GGA-PBE gives ordered Zr0.5Ti0.5Ge (No. 166) an average DOS within approximately ±0.2 eV of the Fermi level of 0.271 states/eV per atom and an E − E(P-6m2) of 8.21 meV atom⁻¹. vdW-DF-C09 gives ordered VS1.5Se0.5 (No. 156) an average DOS within approximately ±0.2 eV of the Fermi level of 0.541 states/eV per atom, a spin polarization near the Fermi level of -25.62 % and a largest on-site spin moment of 0.784 μ_B. GGA-PBE predicts that Al2Cu (I4/mmm) has an average DOS within approximately ±0.2 eV of the Fermi level of 0.364 states/eV per atom. rev-vdW-DF2 gives ordered Sn0.125Si0.875 (No. 156) ((0001) in-plane biaxial strain of +2%, no out-of-plane cell relaxation) an average DOS within approximately ±0.2 eV of the Fermi level of 0.069 states/eV per atom. GGA-PBEsol predicts that ZrMoN2 (No. 164) (remark: doubtful) has an average DOS within approximately ±0.2 eV of the Fermi level of 0.323 states/eV per atom. GGA-PBEsol predicts that Sn5C3 (No. 160) (pressurized to 2 GPa) has an average DOS within approximately ±0.2 eV of the Fermi level of 0.342 states/eV per atom. GGA-PBE predicts that HfTi2N3 (No. 164) has an average DOS within approximately ±0.2 eV of the Fermi level of 0.344 states/eV per atom. rev-vdW-DF2 gives ordered SnSe0.5Te0.5 (No. 99) an average DOS within approximately ±0.2 eV of the Fermi level of 0.436 states/eV per atom and an avg. Fermi velocity vF of 6.067 10⁵ m/s. GGA-PBE predicts that Sn4S2SeTe (No. 119) (at the lattice parameters of Ge4S2SeTe) (remark: doubtful) has an average DOS within approximately ±0.2 eV of the Fermi level of 0.135 states/eV per atom. PW91 gives Co5Ru3 (No. 187) an average DOS within approximately ±0.2 eV of the Fermi level of 1.063 states/eV per atom, a spin polarization near the Fermi level of -45.04 % and a largest on-site spin moment of 1.713 μ_B. GGA-PBE gives AuAg (No. 194) an average DOS within approximately ±0.2 eV of the Fermi level of 0.285 states/eV per atom and an avg. Fermi velocity vF of 8.196 10⁵ m/s. GGA-PBEsol predicts that Cu2Sb-type MnAlGe (P4/nmm) (-1% uniaxial strain along [001]) has an average DOS within approximately ±0.2 eV of the Fermi level of 0.557 states/eV per atom, a spin polarization near the Fermi level of -54.09 %, a largest on-site spin moment of 1.741 μ_B, a strain energy of 1.081 meV atom⁻¹ and a uniaxial tensile stress (negative in compression) of -2.269 GPa. When unstrained MnAlGe (P4/nmm) is measured, the ordered moment is 1.4 μB (powder, for Mn, neutron diffraction). GGA-PBE gives AuCu3Sn4 (No. 12) an average DOS within approximately ±0.2 eV of the Fermi level of 0.315 states/eV per atom. GGA-PBE gives Ir2Ni2GeSi3 (Pm) an average DOS within approximately ±0.2 eV of the Fermi level of 0.267 states/eV per atom. GGA-PBEsol gives PbSiGe2 (No. 156) (at the lattice parameters of SnSiGe2) an average DOS within approximately ±0.2 eV of the Fermi level of 0.196 states/eV per atom. r2SCAN+D3(BJ) gives SrGa2In2 (Imm2) (-0.8% biaxial strain in the (010) plane) an average DOS within approximately ±0.2 eV of the Fermi level of 0.279 states/eV per atom. GGA-PBE predicts that δ-FeSe has an average DOS within approximately ±0.2 eV of the Fermi level of 1.096 states/eV per atom, a spin polarization near the Fermi level of -42.29 %, a G_VRH of 36.44 GPa, a Hill Young's modulus EH of 94.67 GPa, a c11 of 126.8 GPa and a c12 of 58.65 GPa. optB88-vdW predicts that Si2CN (No. 166) has an average DOS within approximately ±0.2 eV of the Fermi level of 0.151 states/eV per atom and an avg. Fermi velocity vF of 11.16 10⁵ m/s. PBE+D3(BJ) gives Ta2WS6 (Cm) (+2% biaxial strain in the (001) plane) an average DOS within approximately ±0.2 eV of the Fermi level of 0.543 states/eV per atom, a strain energy of 11.66 meV atom⁻¹ and a direction-averaged in-plane stress σip (positive for tension) of 5.125 GPa. GGA-PBEsol predicts that NbPbC2 (No. 164) has an average DOS within approximately ±0.2 eV of the Fermi level of 0.368 states/eV per atom. GGA-PBEsol gives GaAlNP (No. 25) (remark: doubtful) an average DOS within approximately ±0.2 eV of the Fermi level of 0.048 states/eV per atom. GGA-PBEsol gives CaMnFeP2 (No. 119) ((001)-plane biaxial strain: -2%) an average DOS within approximately ±0.2 eV of the Fermi level of 0.882 states/eV per atom, a strain energy of 9.937 meV atom⁻¹ and a direction-averaged in-plane stress σip (positive for tension) of -5.617 GPa. DFT-LDA predicts that TiNb3Al2C2 (P3m1) has an average DOS within approximately ±0.2 eV of the Fermi level of 0.378 states/eV per atom. PBE+D4 gives B32 NaTl ((110)-plane biaxial strain: +2%) an average DOS within approximately ±0.2 eV of the Fermi level of 0.414 states/eV per atom, an avg. Fermi velocity vF of 6.666 10⁵ m/s, a strain energy of 2.640 meV atom⁻¹ and a direction-averaged in-plane stress σip (positive for tension) of 0.696 GPa.